DFT results

Formula, Symmetry, System, Method, Remark, Result, lab value
CuSiAsS, No. 160, -, PBEsol, -, heat of formation -0.3 eV/atom, -
Ba₂SrAl₂As₄, No. 12, -, PET-MAD-S 1.6 (machine-learned potential), -, frequency of the lowest Γ-point optical mode (negative values denote imaginary frequencies) 53.04 cm⁻¹, -
Pb₄Mg₂Se₅Te, No. 164, -, DD-RSH-CAM, -, calculated VBM–CBM gap 0.7 eV, -
BaYLiTe₃, No. 63, -, PBEsol, -, calculated minimum direct band gap 0.963 eV, -
Ba₃W₂O₉, No. 166, at a pressure of 3 GPa, MACE-MPA-0+D3(BJ) (machine-learned potential), -, cell volume per atom 14 A^3/atom, Ba3W2O9 (R-3c) at ambient pressure: volume = 14.77 Å³/atom (diffraction)
cubic NaTaO3, Pm-3m, -, HSE06, doubtful, harmonic mean of the directional hole effective masses 1.516 m0, -
PdTl₂F₆, No. 164, -, PET-MAD-S 1.6 (machine-learned potential), -, C44 11.77 GPa; Hill-averaged Poisson ratio 0.294; longitudinal sound velocity v_l (polycrystalline) 2.559 km s⁻¹; polycrystalline transverse sound velocity 1.382 km s⁻¹; Θ_D (elastic) 182.3 K, -
Li₄Sr₄As₃P, No. 6, at a pressure of 2 GPa, HSE06, -, effective mass of electrons 0.46 m0, -